When C14 TiFe2 is calculated with RPBE (remark: doubtful), the D(E) averaged from about 0.4 eV below to about 0.4 eV above EF is 1.111 states/eV per atom, the spin polarization near the Fermi level is -8.25 % and the largest on-site spin moment is 1.536 μ_B. Measurements on TiFe2 (P63/mmc) find an ordered moment of 1.4 μB (for Fe, the largest, on the 6h site, at 4 K).

When monoclinic ordered W0.5Mo0.5 [P2/m] is calculated with revTPSS, the D(E) averaged from about 0.4 eV below to about 0.4 eV above EF is 0.540 states/eV per atom.

We ran r²SCAN on trigonal MoSiC2 [P3m1] and found that its D(E) averaged from about 0.4 eV below to about 0.4 eV above EF is 0.388 states/eV per atom.

We ran GGA-PBEsol on a neutral Sn vacancy in AuSn2 [Fm-3m] (24-atom cell) and found that its D(E) averaged from about 0.4 eV below to about 0.4 eV above EF is 0.447 states/eV per atom.

When a 2D slab of Sn2GeTe5Se is calculated with PBE+D3(BJ), the D(E) averaged from about 0.4 eV below to about 0.4 eV above EF is 0.530 states/eV per atom.

When TaFe2 [P63/mmc] is calculated with GGA-PBE (remark: doubtful), the D(E) averaged from about 0.4 eV below to about 0.4 eV above EF is 1.240 states/eV per atom, the spin polarization near the Fermi level is 0.52 % and the largest on-site spin moment is 0.790 μ_B.

When a substitutional platinum impurity in hcp Ni [P63/mmc] (6.25% Pt) is calculated with LAK, the D(E) averaged from about 0.4 eV below to about 0.4 eV above EF is 1.058 states/eV per atom, the spin polarization near the Fermi level is -76.05 %, the net μ_spin per cell is 11.68 μ_B and the largest on-site spin moment is 0.827 μ_B.

We ran r²SCAN on phosphorus on the carbon site (site 3 of 4) in monoclinic Sn2Si3C4Ge [Cm] (1 in 12) and found that its D(E) averaged from about 0.4 eV below to about 0.4 eV above EF is 0.130 states/eV per atom.

When copper on the cobalt site (6-fold site) in monoclinic Co2PdNiGe4 [Pm] (12.5% Cu) is calculated with GGA-PBEsol, the D(E) averaged from about 0.4 eV below to about 0.4 eV above EF is 0.361 states/eV per atom.

When boron on the carbon site (site 2 of 2) in monoclinic Si3CGe2 [Cm] (16.7% B) is calculated with GFN1-xTB (tight binding), the D(E) averaged from about 0.4 eV below to about 0.4 eV above EF is 0.135 states/eV per atom.

We ran r²SCAN on tetragonal VWMo2Si8 [I-4m2] and found that its D(E) averaged from about 0.4 eV below to about 0.4 eV above EF is 0.244 states/eV per atom.

We ran rev-vdW-DF2 on antimony on the selenium site in cubic PdSe2 [Pa-3] (6.25% Sb) and found that its D(E) averaged from about 0.4 eV below to about 0.4 eV above EF is 0.560 states/eV per atom.

When monoclinic Si4C3Sn [Pm] is calculated with GFN1-xTB (tight binding), the D(E) averaged from about 0.4 eV below to about 0.4 eV above EF is 0.220 states/eV per atom.

When gallium on the silicon site (next to 4 C) in monoclinic Si4C3Ge [Pm] (1 in 16) is calculated with r²SCAN, the D(E) averaged from about 0.4 eV below to about 0.4 eV above EF is 0.051 states/eV per atom.

We ran GGA-PBE on monoclinic Li4Au2GaAs [Cm] and found that its D(E) averaged from about 0.4 eV below to about 0.4 eV above EF is 0.232 states/eV per atom.

When a neutral antimony vacancy (next to 8 Ni and 4 Pt) in tetragonal Pt3Ni3Sb2 [P-4m2] (32-atom cell) is calculated with GGA-PBEsol, the D(E) averaged from about 0.4 eV below to about 0.4 eV above EF is 0.760 states/eV per atom.

We ran GGA-PBEsol on a neutral Zr vacancy (next to 2 C and 4 N) in Zr2CN [Pmmm] (under +3% of biaxial strain in the (100) plane ({110} on the underlying cubic axes), 32-atom cell) and found that its D(E) averaged from about 0.4 eV below to about 0.4 eV above EF is 0.209 states/eV per atom.

When L21 Ni2ZnGe is calculated with GGA-PBEsol, the D(E) averaged from about 0.4 eV below to about 0.4 eV above EF is 0.515 states/eV per atom.

We ran r²SCAN on orthorhombic ThAu [Cmcm] and found that its D(E) averaged from about 0.4 eV below to about 0.4 eV above EF is 0.952 states/eV per atom.

We ran rev-vdW-DF2 on B20 RhGe [P213] (remark: doubtful) and found that its D(E) averaged from about 0.4 eV below to about 0.4 eV above EF is 0.315 states/eV per atom.

We ran r2SCAN+rVV10 on monoclinic TiTaNbAl9 [Cm] and found that its D(E) averaged from about 0.4 eV below to about 0.4 eV above EF is 0.255 states/eV per atom.

We ran GGA-PBEsol on Ti substituting for Nb (next to 6 P) in TaNbAsP [Pmm2] (25% Ti) (remark: doubtful) and found that its D(E) averaged from about 0.4 eV below to about 0.4 eV above EF is 0.326 states/eV per atom.

We ran r²SCAN on germanium on the silicon site in cubic Co3NiSi8 [Pm-3m] (1 in 16) and found that its D(E) averaged from about 0.4 eV below to about 0.4 eV above EF is 0.250 states/eV per atom.

When Ti substituting for Zr in Hf2ZrCN2 [I4/mmm] (1 in 5) is calculated with GGA-PBEsol, the D(E) averaged from about 0.4 eV below to about 0.4 eV above EF is 0.234 states/eV per atom.

When a neutral tantalum vacancy (next to 2 Mo, 4 Ta and 2 W) in orthorhombic Ta3WMo2 [Amm2] (36-atom cell) is calculated with GGA-PBEsol, the D(E) averaged from about 0.4 eV below to about 0.4 eV above EF is 0.737 states/eV per atom.

We ran GGA-PBE on orthorhombic Ru3IrO8 [Cmmm] and found that its D(E) averaged from about 0.4 eV below to about 0.4 eV above EF is 0.581 states/eV per atom.

When rhombohedral PtTe [R-3m] is calculated with PBE+D3(BJ), the D(E) averaged from about 0.4 eV below to about 0.4 eV above EF is 0.455 states/eV per atom.

We ran GGA-PBEsol on chromium on the manganese site in L12 MnNi3 [Pm-3m] (1 in 8) and found that its D(E) averaged from about 0.4 eV below to about 0.4 eV above EF is 1.095 states/eV per atom, its spin polarization near the Fermi level is 14.02 %, its net μ_spin per cell is 34.66 μ_B and its largest on-site spin moment is 3.254 μ_B.

When orthorhombic Ti3Ta2Si3 [Ama2] is calculated with rev-vdW-DF2, the D(E) averaged from about 0.4 eV below to about 0.4 eV above EF is 0.771 states/eV per atom.

When Si substituting for As in Rb3As [P63/mmc] (1 in 6) is calculated with SCAN (remark: doubtful), the D(E) averaged from about 0.4 eV below to about 0.4 eV above EF is 0.289 states/eV per atom.

We ran GGA-PBE on a neutral Mn-on-As antisite (next to 6 Mn and 3 Pd) in MnPdAs [P31m] (27-atom cell) and found that its D(E) averaged from about 0.4 eV below to about 0.4 eV above EF is 0.639 states/eV per atom, its spin polarization near the Fermi level is -15.94 %, its net μ_spin per cell is 35.89 μ_B and its largest on-site spin moment is 3.775 μ_B.

When trigonal Pd2Si [P31m] is calculated with GGA-PBE, the D(E) averaged from about 0.4 eV below to about 0.4 eV above EF is 0.221 states/eV per atom.